First-principles data

Q: What does r²SCAN give for Fe2RhPd (space group P4/mmm)?
A: The volume per atom is 14 A^3/atom.

In the lab, NaAgF4 (I4/mcm) shows a volume of 13.50 Å³/atom (diffraction).
Task: estimate the r²SCAN result for NaAgF4 (space group No. 12).
Answer: volume per atom 15 A^3/atom

Q: What does constrained RPA (on PBEsol's bands without spin) give for TlCu(SO4)(OH) (space group No. 11)?
A: The energy cost of moving an electron between two ions divided by the hopping broadening of its orbitals is 5.32, the frontier d-band interaction-to-bandwidth ratio U/W (cRPA) is 6.08 and the partially screened Coulomb interaction U of the frontier d bands (cRPA) is 3.2 eV.

Task: estimate the r²SCAN result for BSF (space group No. 156).
Answer: ion-clamped dielectric constant 3.90